Al3AsSe6 (space group P31m) by r2SCAN+rVV10 => ρ_calc 4.02 g/cm^3, E_compound − E_competing phases 39 meV/atom, cohesive energy of the solid 3.79 eV/atom
A-type lanthanum sesquioxide by r2SCAN+rVV10 => K_0 125 GPa; vs lab value: bulk modulus 113 GPa (powder, high-pressure equation of state)
triclinic In4HfRu(BO3)6 (space group P-1) by DFT (r2SCAN) => atomic volume 10 A^3/atom
MnCo (space group P4/mmm) by DFT (r2SCAN) => ρ_calc 7.76 g/cm^3, E_compound − E_competing phases 46 meV/atom, cohesive energy of the solid 4.12 eV/atom, electronic DOS g(E_F) 0.48 per eV per atom
Fe3Ga2 (space group C2/m), (100) surface by DFT (r2SCAN) => E_vac − E_F 4.4 eV
rhombohedral LiSrCo25Ni15Al4B12 (space group R3m) by DFT (r2SCAN) => K_0 212 GPa
NaC2H (space group Pbcm) by a learned potential, on slabs that it relaxed and DFT didn't => ⟨γ⟩_Wulff (MLIP-relaxed slabs, not DFT-relaxed) 0.21 J/m², area fraction of the dominant facet family in the Wulff shape (MLIP-relaxed slabs, no DFT relaxation) 89 %, Wulff shape flatness (MLIP-relaxed slabs, no DFT relaxation) 12.17, elongation of the Wulff polyhedron based on surface slabs relaxed by a machine-learned force field instead of DFT 2.05, Wulff particle sphericity Ψ (surface slabs relaxed by a machine-learning force field, not DFT) 0.32
orthorhombic tritantalum pentanitride by hybrid DFT (HSE06) => computed direct band gap 2.48 eV, bandgap calculated with spin–orbit coupling (SOC) 2.28 eV